With GFN1-xTB (tight binding), we obtain for Si-I a Voigt–Reuss–Hill shear modulus of 47.10 GPa, a VRH-averaged elastic modulus E of 119.0 GPa, an E − E_lonsdaleite of -17.63 meV per atom, a Hill-averaged Poisson ratio of 0.264 and an empirically estimated Vickers hardness of 7.112 GPa. Experiment gives it a shear modulus of 64.5 GPa, a Young's modulus of 169 GPa (diamond, 298 K, in the (111) plane), a Poisson's ratio of 0.279 and a Vickers hardness of 12 GPa. Calculations on CdSn2SSe2 in P3m1 with r2SCAN+rVV10 yield a Voigt–Reuss–Hill shear modulus of 25.06 GPa, a VRH-averaged elastic modulus E of 66.03 GPa, a single-crystal elastic constant C11 of 96.23 GPa, a single-crystal elastic constant C12 of 44.78 GPa, a single-crystal elastic constant C13 of 46.25 GPa and a single-crystal elastic constant C33 of 77.83 GPa. With PET-OMat-S (machine-learned potential), we obtain for Mn6OsPtN2 in P4/mmm a Voigt–Reuss–Hill shear modulus of 78.23 GPa, a VRH-averaged elastic modulus E of 195.6 GPa, a single-crystal elastic constant C11 of 219.9 GPa, a single-crystal elastic constant C12 of 41.88 GPa, a single-crystal elastic constant C13 of 91.28 GPa and a single-crystal elastic constant C33 of 334.2 GPa. With PET-OMat-S (machine-learned potential), we obtain for Ge in Cmcm a Voigt–Reuss–Hill shear modulus of 34.20 GPa, a VRH-averaged elastic modulus E of 82.66 GPa, a Hill-averaged Poisson ratio of 0.209, an empirically estimated Vickers hardness of 5.164 GPa, a longitudinal sound velocity vl (polycrystalline) of 4.462 km/s and a S-wave velocity of the polycrystalline material of 2.708 km/s. When Ge (Fd-3m) is measured, the shear modulus is 54.8 GPa, the Young's modulus is 132 GPa, the longitudinal speed of sound is 5.41 km/s and the transverse speed of sound is 3.1 km/s (293 K). When Ge (cubic, Fd-3m) is measured, the Poisson's ratio is 0.278. When Ge (diamond, Fd-3m) is measured, the Knoop hardness is 800 kgf/mm² (298 K).